Computed values

## ZnIn2Se4 (R3m)
HSE06+D3(BJ) results
calculated lowest direct bandgap: 0.736 eV
expt.: ZnIn2Se4 (alloy, I-42m): smallest direct gap 1.82 eV

## Ga2Al5P7 (R3m)
r2SCAN results
calculated lowest direct bandgap: 2.466 eV

## orthorhombic Bi<sub>2</sub>PbO<sub>5</sub> (Cmc2<sub>1</sub>, #36), lattice parameters set to Bi<sub>2</sub>GeO<sub>5</sub> values
TASK results
calculated lowest direct bandgap: 1.602 eV

## triclinic C<sub>22</sub>H<sub>12</sub>N<sub>2</sub>O<sub>2</sub>S (P-1, #2)
HSE06+D3(BJ) results
calculated lowest direct bandgap: 1.545 eV

## trigonal In<sub>2</sub>ZrCl<sub>6</sub> (P-31m, #162), under an applied pressure of 4.5 GPa
r2SCAN results
calculated lowest direct bandgap: 1.570 eV

## monoclinic C<sub>8</sub>H<sub>8</sub>BrNSe<sub>2</sub> (P2<sub>1</sub>, #4), under an applied pressure of 2 GPa
HSE06+D3(BJ) results
calculated lowest direct bandgap: 2.260 eV

## SrCd2As2 (P-3m1), +1.6% uniaxial strain along [0001], other dimensions held
TPSS results
calculated lowest direct bandgap: 0.166 eV

## cubic B<sub>4</sub>As<sub>3</sub>P (P-43m, #215)
HSE06 results
calculated lowest direct bandgap: 2.130 eV